DFT results

Formula & Symmetry & Case & Functional & Remark & Result & experiment \\
\hline
Pb3SnS4 & R-3m & - & TASK & - & calculated lowest direct bandgap 1.081 eV & - \\
In3AlSb2As2 & C2 & at 1.5 GPa & r2SCAN & - & cell volume per atom 29.3 Å3/atom & - \\
MoPt2-type Ni₂Cr & - & - & r2SCAN & - & shear sound speed (polycrystalline) 3.630 km/s; Debye temperature from elastic constants 550.4 K & - \\
ZnCaBa₂C₄O₁₂ & Pm, no. 6 & - & r2SCAN & without LO-TO splitting & highest optical phonon frequency at Γ 1575 cm-1 & - \\
ZrSnS2Se2 & P-3m1 & - & r2SCAN+rVV10 & without LO-TO splitting & highest optical phonon frequency at Γ 340 cm-1 & - \\
chalcopyrite AgInS2 & I-42d & - & SOGGA & - & cell volume per atom 23.6 Å3/atom & volume 24.16 Å³/atom (diffraction) \\
ZnCd₅S₄Se₂ & Pmm2, no. 25 & - & HSE06 & - & calculated lowest direct bandgap 1.915 eV & - \\
SnCdPAs & I2₁2₁2₁, no. 24 & - & r2SCAN & - & calculated lowest direct bandgap 0.349 eV & - \\
HgTe (mercuric telluride) & P3₂21, no. 154 & under biaxial strain of -2% in the (112̄0) plane & PBEsol & without LO-TO splitting & highest optical phonon frequency at Γ 168 cm-1 & HgTe (zinc blende, F-43m): highest zone-centre phonon 116 cm⁻¹ (film, 1.5 K, resonant Raman scattering) \\
InGa4AlSb6 & P3m1 & -4.5% uniaxial strain along [11-20] & SOGGA & without LO-TO splitting & highest optical phonon frequency at Γ 329 cm-1 & - \\
BeO & F-43m & - & LDA & - & energy per atom referenced to the P42/mnm structure -18.09 meV atom⁻¹ & - \\
ordered KSe₀.₅S₀.₅ & P6₃mc, no. 186 & under biaxial strain of +3% in the (0001) plane & MACE-MPA-0 (machine-learned potential) & - & cell volume per atom 35.2 Å3/atom & - \\